Relaxed structures from a DFT study of La on Si's site in Si2CN4 (Aea2)

They can include metastable forms and reference structures, such as a clean host or a free molecule. Learned potentials proposed many of the starting structures, and made any amorphous part.

A periodic cell (C12LaN48Si23, charge -1), relaxed in r2SCAN with forces of up to 0.25 eV/Å left:
84
Lattice="10.9346 0 0 5.4673 -6.963 -7.2743 5.4673 6.963 -7.2743" pbc="T T T"
C 16.364 0.027 -14.362
C 10.913 -0.445 -13.339
N 10.937 0.47 -12.567
N 13.719 -1.166 -11.995
N 19.237 -1.209 -11.855
C 19.059 -0.013 -11.894
N 18.843 1.173 -11.884
C 13.703 0.033 -11.828
N 13.679 1.223 -11.618
Si 7.659 -4.1 -9.778
Si 15.889 -2.697 -9.77
Si 13.202 -4.103 -9.722
Si 10.435 -2.806 -9.736
Si 11.506 2.832 -9.732
Si 16.955 2.917 -9.742
Si 8.771 4.164 -9.725
Si 14.219 4.189 -9.74
N 10.754 -1.168 -9.467
N 16.052 -1.031 -9.536
C 10.951 0.023 -9.476
C 16.334 0.136 -9.51
N 11.14 1.213 -9.393
N 16.59 1.31 -9.42
N 17.13 -3.617 -9.18
N 11.671 -3.771 -8.999
N 8.945 -3.257 -8.999
N 14.399 -3.129 -8.973
N 7.53 3.244 -8.968
N 13.02 3.212 -8.979
N 10.284 3.814 -8.982
N 15.746 3.889 -8.993
La 5.668 -5.094 -7.473
Si 11.48 -4.111 -7.316
Si 8.696 -2.941 -7.299
Si 14.211 -2.761 -7.282
Si 7.691 2.766 -7.319
Si 13.173 2.863 -7.304
Si 10.415 4.155 -7.306
Si 15.929 4.168 -7.306
N 11.063 -5.742 -7.103
N 8.249 -1.29 -7.093
N 13.672 -1.161 -7.095
C 8.158 -0.087 -7.137
C 13.625 0.042 -7.089
N 8.062 1.124 -7.135
N 5.436 5.79 -7.092
N 13.564 1.246 -7.021
N 10.719 5.798 -7.023
N 12.996 -3.795 -6.565
N 10.29 -3.109 -6.585
N 6.174 3.119 -6.558
N 11.654 3.221 -6.559
N 8.902 3.751 -6.573
N 14.396 3.841 -6.574
N 7.653 -4.019 -6.533
N 15.648 -3.129 -6.509
Si 7.735 -4.164 -4.865
Si 13.152 -4.127 -4.881
Si 4.963 -2.83 -4.893
Si 10.421 -2.753 -4.909
Si 6.036 2.806 -4.867
Si 11.478 2.887 -4.875
Si 8.736 4.189 -4.916
Si 14.237 4.154 -4.895
N 10.779 -1.114 -4.656
C 10.894 0.085 -4.66
N 5.305 -1.186 -4.566
C 5.488 0.001 -4.575
N 10.99 1.287 -4.59
N 5.663 1.199 -4.506
N 13.068 3.098 -4.21
N 4.831 3.827 -4.153
N 10.272 3.93 -4.193
N 6.21 -3.76 -4.12
N 11.649 -3.698 -4.14
N 3.451 -3.208 -4.097
N 8.922 -3.108 -4.134
N 7.566 3.17 -4.135
N 2.987 -1.125 -2.256
N 8.29 -1.15 -2.225
C 2.642 0.022 -2.183
C 8.249 0.05 -2.196
N 8.245 1.261 -2.079
N 2.247 1.172 -2.042

A periodic cell (C12LaN48Si23, charge +1, atomic moments summing to 1.4 μB), relaxed in r2SCAN with forces of up to 0.22 eV/Å left:
84
Lattice="10.9346 0 0 5.4673 -6.963 -7.2743 5.4673 6.963 -7.2743" pbc="T T T"
C 16.405 0.003 -14.332
C 10.919 -0.403 -13.337
N 10.966 0.571 -12.638
N 13.71 -1.198 -11.984
C 13.726 0.007 -11.929
C 19.074 0.012 -11.891
N 18.88 1.201 -11.931
N 19.249 -1.185 -11.818
N 13.748 1.216 -11.836
Si 7.659 -4.109 -9.752
Si 15.883 -2.652 -9.774
Si 13.212 -4.115 -9.704
Si 10.448 -2.817 -9.731
Si 11.503 2.817 -9.706
Si 16.943 2.95 -9.729
Si 8.778 4.181 -9.72
Si 14.201 4.191 -9.734
N 16.111 -1.013 -9.539
C 16.343 0.166 -9.51
N 10.771 -1.19 -9.414
C 10.966 0.003 -9.444
N 11.163 1.192 -9.386
N 16.552 1.347 -9.416
N 17.113 -3.604 -9.138
N 11.671 -3.807 -8.993
N 8.942 -3.257 -8.994
N 14.401 -3.101 -8.966
N 13.015 3.213 -8.96
N 7.527 3.27 -8.97
N 10.281 3.805 -8.974
N 15.728 3.924 -8.986
La 16.314 -5.313 -7.725
Si 11.499 -4.15 -7.315
Si 8.717 -2.886 -7.328
Si 14.224 -2.735 -7.284
Si 7.668 2.778 -7.323
Si 13.16 2.885 -7.282
Si 10.392 4.153 -7.294
Si 15.912 4.172 -7.292
N 7.999 1.116 -7.155
N 11.243 -5.792 -7.056
N 8.243 -1.288 -7.068
C 8.122 -0.083 -7.135
N 5.394 5.815 -7.077
N 13.959 -1.103 -7.031
C 13.731 0.081 -7.032
N 13.505 1.26 -6.961
N 10.632 5.802 -7.008
N 7.579 -3.969 -6.561
N 10.242 -3.218 -6.569
N 6.159 3.133 -6.55
N 8.89 3.723 -6.559
N 12.99 -3.703 -6.548
N 15.654 -3.289 -6.503
N 11.643 3.237 -6.546
N 14.385 3.853 -6.549
Si 13.149 -4.102 -4.866
Si 4.982 -2.854 -4.875
Si 10.405 -2.766 -4.907
Si 6.02 2.795 -4.862
Si 11.468 2.874 -4.871
Si 8.723 4.146 -4.905
Si 14.228 4.175 -4.865
Si 7.714 -4.169 -4.836
N 10.749 -1.115 -4.784
N 5.401 -1.217 -4.728
C 5.515 -0.021 -4.66
C 10.88 0.079 -4.702
N 10.995 1.275 -4.552
N 5.63 1.179 -4.532
N 13.043 3.119 -4.176
N 10.266 3.914 -4.172
N 6.208 -3.781 -4.1
N 11.646 -3.676 -4.129
N 3.458 -3.178 -4.104
N 8.906 -3.123 -4.129
N 7.557 3.135 -4.115
N 4.829 3.824 -4.141
N 2.997 -1.097 -2.26
N 8.272 -1.131 -2.246
C 2.61 0.032 -2.162
C 8.279 0.062 -2.17
N 2.165 1.169 -1.989
N 8.362 1.278 -1.997

A periodic cell (C12LaN48Si23, charge +3), relaxed in r2SCAN with forces of up to 0.33 eV/Å left:
84
Lattice="10.9346 0 0 5.4673 -6.963 -7.2743 5.4673 6.963 -7.2743" pbc="T T T"
C 16.376 -0.054 -14.473
C 10.647 -0.01 -13.66
N 13.712 1.22 -12.361
C 13.717 0.027 -12.111
N 13.718 -1.15 -11.865
N 18.743 1.148 -11.876
N 19.379 -1.182 -11.753
C 19.073 -0.014 -11.835
N 15.747 -3.02 -11.369
N 11.761 3.026 -11.191
Si 13.192 -4.186 -9.808
Si 8.874 4.116 -9.773
Si 7.658 -4.177 -9.696
Si 10.423 -2.789 -9.695
Si 15.935 -2.688 -9.66
Si 16.994 2.932 -9.698
Si 14.243 4.087 -9.619
N 16.555 1.318 -9.451
Si 11.573 2.731 -9.533
N 10.598 -1.163 -9.437
C 16.359 0.128 -9.408
N 16.127 -1.057 -9.304
C 10.93 -0.013 -9.329
N 17.087 -3.776 -9.076
N 11.254 1.129 -9.147
N 14.408 -3.275 -8.971
N 7.595 3.272 -8.982
N 8.959 -3.337 -8.92
N 10.334 3.756 -8.925
N 15.797 3.944 -8.926
N 11.828 -3.521 -8.812
N 13.092 3.112 -8.823
Si 13.308 -2.731 -7.775
N 10.892 -5.824 -7.426
N 13.339 -1.156 -7.358
Si 8.719 -2.721 -7.339
Si 7.722 2.906 -7.3
Si 11.332 -4.247 -7.231
N 8.442 -1.102 -7.206
Si 10.472 4.112 -7.242
Si 15.923 4.243 -7.229
C 13.471 0.028 -7.118
C 8.248 0.09 -7.142
Si 13.216 2.812 -7.14
N 8.07 1.27 -7.035
N 10.929 5.73 -6.985
N 5.382 5.892 -7.021
N 13.619 1.179 -6.815
N 12.88 -3.84 -6.544
N 10.127 -3.254 -6.481
N 11.649 3.113 -6.46
N 6.202 3.232 -6.545
N 8.935 3.849 -6.527
N 14.417 3.844 -6.476
N 6.101 -2.906 -6.388
N 7.287 -3.339 -6.284
N 5.033 -5.793 -6.176
Si 13.183 -4.151 -4.875
Si 6.035 2.794 -4.901
Si 8.765 4.212 -4.862
Si 10.421 -2.783 -4.836
N 10.651 -1.091 -4.761
Si 11.475 2.871 -4.762
Si 14.252 4.155 -4.798
Si 7.758 -4.194 -4.73
Si 5.207 -2.924 -4.748
N 5.712 1.139 -4.654
N 5.459 -1.263 -4.561
C 5.585 -0.058 -4.644
C 10.829 0.085 -4.585
N 10.959 1.268 -4.281
N 3.598 -3.278 -4.204
N 7.56 3.157 -4.156
N 11.717 -3.623 -4.092
N 13.063 3.116 -4.109
N 4.845 3.732 -4.063
N 8.962 -3.216 -4.014
N 3.141 -1.153 -2.366
N 8.231 -1.244 -2.193
C 8.036 -0.072 -2.245
C 2.723 -0.04 -2.234
N 8.019 1.154 -2.172
N 2.224 1.073 -2.044
La 10.605 1.159 -1.416

A periodic cell (C12LaN48Si23, atomic moments summing to 0.7 μB), relaxed in r2SCAN with forces of up to 0.19 eV/Å left:
84
Lattice="10.9346 0 0 5.4673 -6.963 -7.2743 5.4673 6.963 -7.2743" pbc="T T T"
C 16.391 0.006 -14.35
C 10.946 -0.398 -13.371
N 10.977 0.553 -12.645
N 13.726 -1.169 -12.007
C 13.727 0.033 -11.923
C 19.069 -0.008 -11.885
N 18.86 1.179 -11.913
N 19.249 -1.203 -11.815
N 13.743 1.24 -11.799
Si 7.646 -4.12 -9.764
Si 15.902 -2.683 -9.768
Si 13.21 -4.105 -9.712
Si 10.442 -2.815 -9.736
Si 11.505 2.826 -9.708
Si 16.944 2.926 -9.734
Si 8.771 4.17 -9.72
Si 14.209 4.19 -9.724
N 16.073 -1.029 -9.513
C 10.964 0.008 -9.463
C 16.334 0.143 -9.498
N 10.751 -1.181 -9.437
N 11.175 1.195 -9.398
N 16.573 1.321 -9.416
N 17.119 -3.63 -9.158
N 11.674 -3.786 -8.993
N 8.941 -3.264 -9.005
N 14.42 -3.143 -8.956
N 13.018 3.214 -8.962
N 7.52 3.258 -8.966
N 10.277 3.8 -8.971
N 15.737 3.904 -8.987
La 16.337 -5.212 -7.683
Si 11.486 -4.135 -7.315
Si 8.71 -2.876 -7.343
Si 14.231 -2.751 -7.268
Si 7.675 2.79 -7.318
Si 13.179 2.869 -7.284
Si 10.416 4.141 -7.295
Si 15.92 4.19 -7.296
N 11.121 -5.768 -7.088
N 8.224 -1.277 -7.079
N 13.785 -1.14 -7.06
C 8.121 -0.071 -7.128
C 13.692 0.06 -7.06
N 8.019 1.131 -7.13
N 5.435 5.82 -7.117
N 13.595 1.261 -6.998
N 10.721 5.782 -7.014
N 12.986 -3.756 -6.556
N 10.238 -3.184 -6.573
N 8.901 3.74 -6.565
N 14.388 3.868 -6.562
N 7.582 -3.942 -6.546
N 15.659 -3.225 -6.501
N 6.167 3.141 -6.548
N 11.652 3.204 -6.548
Si 13.144 -4.122 -4.874
Si 4.956 -2.854 -4.891
Si 10.408 -2.764 -4.903
Si 6.031 2.798 -4.862
Si 11.48 2.876 -4.863
Si 8.739 4.171 -4.91
Si 14.233 4.159 -4.877
Si 7.711 -4.146 -4.826
N 10.773 -1.121 -4.733
C 10.887 0.078 -4.681
N 5.317 -1.201 -4.643
C 5.496 -0.013 -4.611
N 10.983 1.277 -4.56
N 5.677 1.183 -4.511
N 13.068 3.088 -4.196
N 10.274 3.926 -4.184
N 6.206 -3.756 -4.095
N 11.636 -3.699 -4.134
N 3.445 -3.201 -4.094
N 8.904 -3.096 -4.126
N 7.566 3.166 -4.122
N 4.831 3.818 -4.144
N 3.004 -1.114 -2.25
N 8.283 -1.139 -2.223
C 2.633 0.022 -2.152
C 8.264 0.057 -2.174
N 2.211 1.163 -1.986
N 8.311 1.272 -2.026

A periodic cell (C12LaN48Si23, charge +2, atomic moments summing to 0.7 μB), relaxed in r2SCAN with forces of up to 0.15 eV/Å left:
84
Lattice="10.9346 0 0 5.4673 -6.963 -7.2743 5.4673 6.963 -7.2743" pbc="T T T"
C 16.338 -0.032 -14.483
C 10.864 -0.244 -13.422
N 10.783 0.825 -12.875
N 13.796 1.197 -12.105
C 13.722 -0.008 -12.004
N 18.748 1.168 -11.973
N 13.652 -1.208 -11.883
C 19.06 0.002 -11.881
N 19.332 -1.173 -11.761
N 11.797 3.105 -11.17
Si 13.268 -4.21 -9.792
Si 8.861 4.153 -9.789
Si 7.655 -4.176 -9.745
Si 10.422 -2.772 -9.694
Si 15.931 -2.615 -9.735
Si 17.002 2.978 -9.734
Si 14.253 4.121 -9.647
C 16.319 0.189 -9.477
N 16.583 1.362 -9.501
Si 11.578 2.777 -9.538
N 10.585 -1.142 -9.403
N 16.009 -0.977 -9.392
C 10.913 0.016 -9.335
N 11.233 1.165 -9.183
N 17.138 -3.61 -9.148
N 14.431 -3.201 -8.971
N 7.6 3.269 -8.998
N 8.976 -3.38 -8.945
N 10.328 3.805 -8.939
N 15.8 3.943 -8.94
N 11.857 -3.502 -8.833
N 13.103 3.149 -8.836
La 16.138 -5.312 -7.969
Si 13.278 -2.669 -7.817
N 10.969 -5.817 -7.488
N 13.237 -1.096 -7.394
Si 11.335 -4.226 -7.257
Si 8.597 -2.861 -7.332
Si 7.724 2.818 -7.329
Si 10.44 4.128 -7.254
N 8.259 -1.23 -7.228
C 8.174 -0.024 -7.2
Si 13.226 2.863 -7.16
Si 15.963 4.211 -7.246
C 13.423 0.079 -7.148
N 8.095 1.176 -7.137
N 5.486 5.835 -7.032
N 10.776 5.768 -6.944
N 13.615 1.222 -6.841
N 12.896 -3.795 -6.572
N 6.206 3.144 -6.551
N 10.092 -3.289 -6.503
N 11.666 3.183 -6.493
N 8.922 3.77 -6.542
N 14.442 3.87 -6.492
N 7.258 -3.621 -6.364
N 5.883 -3.348 -6.425
Si 13.185 -4.111 -4.894
Si 10.405 -2.752 -4.874
Si 6.037 2.765 -4.881
Si 8.746 4.175 -4.888
Si 5.228 -2.936 -4.798
N 10.643 -1.077 -4.839
Si 11.483 2.88 -4.805
Si 14.268 4.173 -4.815
Si 7.765 -4.186 -4.745
N 5.439 -1.26 -4.705
C 5.561 -0.06 -4.655
C 10.83 0.102 -4.669
N 5.673 1.141 -4.543
N 10.976 1.286 -4.438
N 3.609 -3.267 -4.212
N 13.085 3.102 -4.16
N 11.722 -3.582 -4.126
N 7.582 3.093 -4.148
N 4.871 3.78 -4.079
N 10.282 3.959 -4.145
N 8.967 -3.186 -4.034
N 3.053 -1.124 -2.39
N 8.236 -1.208 -2.22
C 2.613 -0.021 -2.219
C 8.206 -0.023 -2.174
N 2.123 1.093 -2
N 8.263 1.202 -2.011

A periodic cell (C12LaN48Si23, charge -2, atomic moments summing to 0.5 μB), relaxed in r2SCAN with forces of up to 0.20 eV/Å left:
84
Lattice="10.9346 0 0 5.4673 -6.963 -7.2743 5.4673 6.963 -7.2743" pbc="T T T"
C 16.337 0.026 -14.372
C 10.946 -0.427 -13.291
N 10.834 0.535 -12.583
N 13.659 -1.206 -11.972
C 19.023 -0.008 -11.893
N 18.758 1.168 -11.945
N 19.237 -1.196 -11.793
C 13.66 0.001 -11.827
N 13.656 1.194 -11.631
Si 7.623 -4.131 -9.78
Si 15.884 -2.677 -9.771
Si 14.197 4.341 -9.753
Si 13.249 -4.15 -9.679
Si 10.424 -2.83 -9.723
Si 11.52 2.839 -9.729
Si 16.898 2.954 -9.745
Si 8.75 4.122 -9.737
N 16.246 -1.038 -9.541
C 10.976 0.008 -9.455
C 16.348 0.158 -9.529
N 16.443 1.359 -9.455
N 10.715 -1.174 -9.443
N 11.233 1.189 -9.378
N 17.072 -3.686 -9.203
N 11.668 -3.798 -9.002
N 8.922 -3.301 -9.002
N 14.346 -2.973 -9.004
N 7.496 3.216 -8.973
N 13.006 3.32 -8.978
N 10.25 3.762 -8.974
N 15.737 3.964 -8.981
La 16.326 -5.267 -7.65
Si 11.466 -4.112 -7.32
Si 8.635 -3.008 -7.298
Si 14.211 -2.715 -7.282
Si 7.658 2.724 -7.321
Si 13.179 2.94 -7.316
Si 10.375 4.148 -7.306
Si 15.948 4.194 -7.286
C 8.117 -0.136 -7.168
N 8.037 1.079 -7.17
N 11.108 -5.756 -7.071
N 8.197 -1.338 -7.129
C 13.675 0.111 -7.065
N 13.582 1.316 -7.063
N 10.615 5.808 -7.069
N 13.765 -1.09 -7.003
N 5.607 5.757 -7
N 7.596 -4.084 -6.557
N 12.962 -3.726 -6.57
N 10.247 -3.137 -6.603
N 6.143 3.067 -6.552
N 11.655 3.269 -6.56
N 8.873 3.705 -6.568
N 14.397 3.91 -6.565
N 15.621 -3.217 -6.541
Si 7.708 -4.186 -4.895
Si 13.114 -4.112 -4.898
Si 4.951 -2.894 -4.935
Si 10.372 -2.751 -4.932
Si 11.467 2.906 -4.881
Si 8.7 4.152 -4.906
Si 14.241 4.171 -4.875
Si 6.025 2.757 -4.849
N 10.751 -1.102 -4.74
C 10.865 0.097 -4.717
N 5.271 -1.229 -4.646
C 5.449 -0.043 -4.603
N 10.975 1.299 -4.647
N 5.597 1.16 -4.498
N 13.06 3.104 -4.216
N 10.253 3.944 -4.197
N 6.197 -3.778 -4.117
N 11.623 -3.66 -4.142
N 3.444 -3.254 -4.105
N 8.891 -3.108 -4.137
N 7.566 3.098 -4.119
N 4.835 3.815 -4.145
N 8.278 -0.99 -2.353
N 2.962 -1.165 -2.283
C 2.604 -0.018 -2.217
N 2.198 1.128 -2.09
C 8.761 0.103 -1.934
N 8.551 1.372 -1.861

A periodic cell (C12LaN48Si23, charge -3), relaxed in r2SCAN with forces of up to 0.22 eV/Å left:
84
Lattice="10.9346 0 0 5.4673 -6.963 -7.2743 5.4673 6.963 -7.2743" pbc="T T T"
C 16.334 0.037 -14.375
C 10.967 -0.448 -13.265
N 10.808 0.513 -12.572
N 13.664 -1.198 -11.959
N 18.745 1.161 -11.955
C 19.016 -0.013 -11.901
N 19.23 -1.2 -11.793
C 13.665 0.009 -11.817
N 13.661 1.201 -11.62
Si 7.6 -4.136 -9.758
Si 15.861 -2.695 -9.765
Si 13.251 -4.18 -9.669
Si 10.413 -2.824 -9.72
Si 11.53 2.854 -9.736
Si 16.894 2.953 -9.739
Si 8.754 4.112 -9.744
Si 14.191 4.409 -9.744
N 10.698 -1.16 -9.461
N 16.273 -1.056 -9.545
C 10.968 0.021 -9.467
C 16.37 0.141 -9.534
N 16.468 1.343 -9.465
N 11.231 1.2 -9.381
N 17.031 -3.731 -9.215
N 11.653 -3.79 -9.007
N 8.901 -3.282 -9.004
N 14.311 -2.932 -9.02
N 7.499 3.21 -8.974
N 13.006 3.336 -8.979
N 10.251 3.764 -8.976
N 15.739 3.957 -8.975
La 16.165 -5.463 -7.801
Si 11.466 -4.1 -7.329
Si 8.646 -2.998 -7.291
Si 14.205 -2.716 -7.295
Si 7.662 2.733 -7.319
Si 13.178 2.955 -7.323
Si 10.37 4.158 -7.311
Si 15.955 4.185 -7.286
C 8.14 -0.12 -7.163
N 8.067 1.096 -7.168
N 11.093 -5.743 -7.064
N 8.218 -1.319 -7.126
C 13.671 0.121 -7.065
N 13.573 1.327 -7.068
N 10.615 5.818 -7.073
N 13.769 -1.078 -6.998
N 5.675 5.711 -6.945
N 12.954 -3.722 -6.565
N 15.601 -3.231 -6.554
N 10.26 -3.12 -6.599
N 6.139 3.037 -6.553
N 11.651 3.283 -6.561
N 8.863 3.734 -6.564
N 14.399 3.916 -6.56
N 7.631 -4.061 -6.535
Si 4.947 -2.908 -4.956
Si 7.717 -4.169 -4.885
Si 13.105 -4.115 -4.899
Si 10.375 -2.738 -4.925
Si 11.461 2.916 -4.881
Si 8.688 4.155 -4.892
Si 14.232 4.165 -4.871
Si 6.019 2.748 -4.846
N 5.26 -1.234 -4.664
N 10.785 -1.096 -4.743
C 10.878 0.104 -4.713
N 10.981 1.306 -4.651
C 5.442 -0.05 -4.603
N 5.58 1.155 -4.489
N 13.043 3.119 -4.199
N 10.248 3.951 -4.203
N 6.194 -3.774 -4.124
N 11.617 -3.664 -4.138
N 3.441 -3.272 -4.11
N 8.898 -3.088 -4.128
N 7.552 3.097 -4.119
N 4.827 3.816 -4.144
N 8.286 -0.939 -2.351
N 2.971 -1.18 -2.295
C 2.619 -0.03 -2.236
N 2.223 1.116 -2.118
N 8.532 1.375 -1.853
C 8.946 0.08 -1.824

A periodic cell (C12LaN48Si23, charge +3), relaxed in r2SCAN with forces of up to 0.18 eV/Å left:
84
Lattice="10.9346 0 0 5.4673 -6.963 -7.2743 5.4673 6.963 -7.2743" pbc="T T T"
C 16.404 0.014 -14.314
C 11.347 -0.346 -13.744
N 11.681 0.703 -13.249
N 19.241 1.257 -12.314
C 19.238 0.07 -12.005
N 13.732 1.062 -11.814
N 19.291 -1.099 -11.737
C 13.93 -0.077 -11.553
N 14.163 -1.291 -11.297
Si 15.282 -2.187 -10.102
Si 13.098 -4.154 -9.767
Si 10.498 -2.744 -9.798
Si 14.111 4.107 -9.826
Si 11.407 2.84 -9.743
Si 16.897 2.87 -9.739
Si 8.706 4.167 -9.723
Si 7.858 -4.094 -9.587
N 11.069 -1.186 -9.566
C 11.045 0.022 -9.532
N 16.412 -1.199 -9.395
C 16.515 0.03 -9.425
N 11.053 1.22 -9.433
N 16.621 1.216 -9.402
N 11.585 -3.849 -9.035
N 14.31 -3.108 -9.017
N 8.982 -2.965 -9.003
N 7.453 3.243 -8.983
N 12.902 3.241 -8.972
N 10.207 3.804 -8.959
N 15.613 3.796 -9.024
N 6.906 -4.259 -7.82
La 15.386 -5.327 -7.354
Si 11.474 -4.144 -7.347
Si 8.892 -2.617 -7.348
Si 14.149 -2.608 -7.32
Si 7.569 2.864 -7.323
Si 13.065 2.917 -7.275
Si 10.359 4.168 -7.277
Si 15.774 4.164 -7.321
N 13.622 -1.041 -7.245
N 16.211 5.802 -7.189
C 13.603 0.157 -7.113
N 11.165 -5.763 -7.016
C 8.163 0.063 -6.983
N 7.997 1.247 -7.032
N 13.585 1.347 -6.957
N 10.72 5.793 -6.986
N 7.617 -3.847 -6.857
N 8.331 -1.137 -6.867
N 12.99 -3.726 -6.63
N 10.299 -3.14 -6.578
N 15.579 -3.097 -6.562
N 6.048 3.168 -6.586
N 8.777 3.879 -6.591
N 11.552 3.184 -6.481
N 14.243 3.932 -6.523
Si 7.587 -4.32 -4.934
Si 13.147 -4.092 -4.931
Si 10.374 -2.854 -4.888
Si 4.899 -2.815 -4.927
Si 5.889 2.772 -4.921
Si 8.669 4.035 -4.926
Si 11.447 2.792 -4.785
Si 14.132 4.215 -4.813
C 5.433 -0.035 -4.612
C 10.93 -0.041 -4.562
N 5.516 1.171 -4.607
N 5.364 -1.235 -4.537
N 10.678 -1.223 -4.549
N 11.176 1.143 -4.495
N 6.112 -3.863 -4.189
N 11.603 -3.846 -4.165
N 8.813 -3.283 -4.231
N 7.433 3.133 -4.176
N 4.741 3.809 -4.161
N 3.39 -3.154 -4.108
N 10.161 3.725 -4.128
N 12.899 3.279 -3.945
N 8.253 -1.17 -2.465
C 8.193 0.01 -2.337
N 2.896 -1.152 -2.186
C 2.786 0.036 -2.189
N 2.675 1.246 -2.145
N 8.222 1.23 -2.098

A periodic cell (C12LaN48Si23, atomic moments summing to 0.7 μB), relaxed in r2SCAN with forces of up to 0.23 eV/Å left:
84
Lattice="10.9346 0 0 5.4673 -6.963 -7.2743 5.4673 6.963 -7.2743" pbc="T T T"
C 16.516 0.012 -14.301
N 13.211 1.196 -12.323
C 13.607 0.068 -12.062
N 19.285 -1.2 -11.83
N 13.954 -1.058 -11.826
C 19.127 -0.002 -11.805
N 18.964 1.192 -11.706
Si 13.19 -4.158 -9.746
Si 7.722 -4.101 -9.716
Si 10.483 -2.807 -9.713
Si 15.945 -2.841 -9.683
Si 11.517 2.835 -9.686
Si 16.994 2.817 -9.681
Si 14.251 4.102 -9.675
Si 8.81 4.165 -9.69
C 11.009 0.005 -9.495
N 11.106 1.207 -9.506
N 10.919 -1.197 -9.438
N 16.248 -1.194 -9.367
C 16.462 -0.009 -9.41
N 16.67 1.184 -9.393
N 17.129 -3.857 -9.102
N 11.681 -3.808 -8.959
N 8.956 -3.133 -8.978
N 14.419 -3.26 -8.95
N 13.035 3.133 -8.923
N 7.565 3.255 -8.934
N 10.311 3.802 -8.924
N 15.766 3.771 -8.934
La 6.032 -5.289 -7.297
Si 11.518 -4.137 -7.274
Si 14.266 -2.859 -7.28
Si 8.797 -2.71 -7.309
Si 7.744 2.917 -7.259
Si 10.491 4.172 -7.253
Si 15.909 4.159 -7.268
Si 13.176 2.783 -7.242
N 14.634 -6.239 -7.077
N 13.93 -1.212 -7.105
N 8.579 -1.047 -7.148
C 13.73 -0.027 -7.056
C 8.361 0.133 -7.072
N 11.109 -5.747 -6.974
N 13.532 1.161 -6.953
N 5.269 5.821 -7
N 10.975 5.773 -7.018
C 15.261 6.666 -7.037
N 8.169 1.317 -6.941
N 13.008 -3.751 -6.489
N 7.591 -3.567 -6.502
N 15.692 -3.322 -6.457
N 10.303 -3.151 -6.535
N 11.655 3.145 -6.504
N 6.224 3.243 -6.531
N 14.396 3.772 -6.529
N 8.938 3.932 -6.532
Si 7.701 -4.029 -4.888
Si 4.982 -2.797 -4.863
Si 6.068 2.87 -4.867
Si 14.252 4.148 -4.857
Si 13.194 -4.145 -4.818
Si 10.455 -2.831 -4.839
Si 11.513 2.82 -4.814
Si 8.81 4.241 -4.844
N 5.343 -1.15 -4.724
C 5.53 0.042 -4.699
N 10.741 -1.186 -4.579
C 10.92 0.009 -4.586
N 5.712 1.233 -4.623
N 11.085 1.202 -4.524
N 11.682 -3.766 -4.08
N 6.222 -3.702 -4.067
N 8.983 -3.288 -4.05
N 3.483 -3.169 -4.073
N 13.092 3.098 -4.143
N 7.566 3.292 -4.119
N 4.843 3.818 -4.115
N 10.314 3.861 -4.119
N 8.007 1.138 -2.473
C 8.186 -0.046 -2.359
N 8.364 -1.235 -2.222
N 3.06 -1.122 -2.231
C 2.819 0.045 -2.112
N 2.54 1.219 -1.902

A periodic cell (C12LaN48Si23, charge -2, atomic moments summing to 0.5 μB), relaxed in r2SCAN with forces of up to 0.20 eV/Å left:
84
Lattice="10.9346 0 0 5.4673 -6.963 -7.2743 5.4673 6.963 -7.2743" pbc="T T T"
C 16.333 0.047 -14.339
C 10.831 -0.46 -13.245
N 10.907 0.428 -12.448
N 13.709 -1.156 -11.968
N 19.188 -1.212 -11.866
C 19.022 -0.013 -11.898
N 18.812 1.175 -11.885
C 13.687 0.043 -11.804
N 13.663 1.235 -11.594
Si 7.636 -4.172 -9.767
Si 13.159 -4.081 -9.715
Si 10.385 -2.793 -9.724
Si 15.883 -2.722 -9.742
Si 11.469 2.855 -9.709
Si 16.935 2.915 -9.725
Si 14.202 4.199 -9.712
Si 8.722 4.258 -9.705
N 10.717 -1.151 -9.465
N 16.094 -1.056 -9.495
C 10.918 0.041 -9.461
C 16.305 0.126 -9.491
N 11.111 1.229 -9.362
N 16.491 1.318 -9.424
N 17.095 -3.673 -9.163
N 11.634 -3.743 -8.985
N 8.899 -3.233 -8.99
N 14.366 -3.121 -8.972
N 7.52 3.205 -8.975
N 12.999 3.215 -8.961
N 10.256 3.84 -8.969
N 15.733 3.907 -8.972
La 5.827 -5.236 -7.468
Si 11.451 -4.091 -7.302
Si 8.671 -2.929 -7.29
Si 14.233 -2.804 -7.263
Si 7.664 2.782 -7.318
Si 13.136 2.849 -7.287
Si 10.381 4.181 -7.298
Si 15.895 4.191 -7.285
N 11.027 -5.721 -7.088
N 8.21 -1.279 -7.075
N 13.776 -1.172 -7.057
C 8.113 -0.076 -7.11
C 13.639 0.023 -7.061
N 8.01 1.134 -7.092
N 13.491 1.223 -7.013
N 5.318 5.831 -7.043
N 10.709 5.816 -6.978
N 12.967 -3.782 -6.554
N 10.271 -3.078 -6.574
N 11.621 3.236 -6.553
N 8.877 3.751 -6.555
N 14.369 3.813 -6.564
N 7.66 -4.007 -6.498
N 15.647 -3.251 -6.509
N 6.151 3.153 -6.55
Si 13.137 -4.113 -4.864
Si 4.934 -2.863 -4.909
Si 10.401 -2.742 -4.892
Si 6.001 2.807 -4.866
Si 11.45 2.896 -4.867
Si 14.197 4.146 -4.887
Si 8.711 4.194 -4.902
Si 7.72 -4.146 -4.838
N 5.288 -1.199 -4.65
C 10.866 0.094 -4.656
N 10.77 -1.108 -4.635
C 5.456 -0.01 -4.624
N 5.646 1.189 -4.55
N 10.926 1.299 -4.619
N 13.033 3.097 -4.206
N 10.243 3.931 -4.172
N 6.193 -3.749 -4.095
N 11.623 -3.696 -4.127
N 3.432 -3.197 -4.083
N 8.905 -3.094 -4.106
N 7.527 3.186 -4.127
N 4.796 3.825 -4.142
C 2.722 0.064 -2.483
N 8.27 -1.141 -2.19
C 8.202 0.06 -2.182
N 2.861 -1.128 -2.057
N 8.162 1.269 -2.092
N 2.228 1.16 -1.975
